Simulation summary

zirconium diselenide (ZrSe₂), nanosheet by MACE-MPA-0 (machine-learned potential) => lowest zone-center optical phonon frequency (negative if imaginary) 122.0 cm-1
perovskite rubidium manganese fluoride, +2.4% biaxial (001) strain at constant perpendicular cell length by r2SCAN => net magnetic moment μ 0.00 μB per atom
TiFe₃B₄ (space group No. 6) by PBE => net magnetic moment μ 0.62 μB per atom
SrAl2HfO6 (space group P4/mmm), on the lattice of BaAl2HfO6 by r2SCAN+rVV10 => computed energy band gap 2.51 eV
zinc-blende GaAs (space group F-43m), -1% biaxial strain in the (001) plane by PBE => volume 23.7 Å3/atom; vs measured: unstrained GaAs (F-43m): volume = 22.59 Å³/atom (diffraction)
TaMo2Cu2Al6 (space group Cm) by revTPSS => volume 14.6 Å3/atom
MnPd (space group No. 221) by PBE (remark: not the ground state) => N(E) within ~0.2 eV of EF 0.578 states/eV per atom, average Fermi velocity 5.771 10⁵ m/s, near-EF spin polarization -45.88 %, largest on-site spin moment 3.834 μB; vs measured: MnPd (CuAuI type, P4/mmm): ordered moment = 4.4 μB (for Mn, 298 K, neutron diffraction)
alpha-cristobalite germanium dioxide (space group No. 92), -1.6% isotropic strain within the (001) plane by PET-MAD-S 1.6 (machine-learned potential) => E(ε) − E(0) 1.025 meV per atom, average in-plane stress (tensile positive) -0.714 GPa